Task: estimate the vdW-DF-cx result for Ge2SbGaTe5 (P3m1).
Answer: DOS within ~0.2 eV of EF 0.303 states/eV per atom

Task: estimate the PBE result for K4Li2AsP (Amm2).
Answer: cell volume per atom 29.8 Å³ per atom

Task: estimate the PBE result for La3YO6 (P3m1) (biaxially strained by +1% in the (0001) plane) (remark: doubtful).
Answer: directional harmonic mean hole mass ⟨1/mh*⟩⁻¹ 3.215 mₑ

Task: estimate the r2SCAN result for Ca4CI4 (I4/mmm).
Answer: cell volume per atom 29.8 Å³ per atom

Q: What does RPBE give for YScAlN3 (P3m1)?
A: The directional harmonic mean hole mass ⟨1/mh*⟩⁻¹ is 0.427 mₑ.

Task: estimate the MACE-MPA-0 (machine-learned potential) result for perovskite yttrium scandate (biaxially strained by +3% in the (001) plane).
Answer: cell volume per atom 13.0 Å³ per atom

Q: What does HSE06@PBE give for Ta2O5 (Cmmm) (+1% uniaxial strain along [010])?
A: The computed minimum direct energy gap is 4.566 eV.
Measurements on unstrained Ta2O5 (Amm2) find a band gap of 4.0 eV (powder, diffuse reflectance).

Q: What does PBEsol give for ZrSn2N4 (R3m) (remark: doubtful)?
A: The static dielectric constant is 24.2.